Within GGA-PBEsol, zircon-type LuVO4 (I41/amd) is found to have a bulk modulus of 147 GPa. In experiments on it, the bulk modulus is 147 GPa (powder, high-pressure X-ray diffraction in methanol-ethanol).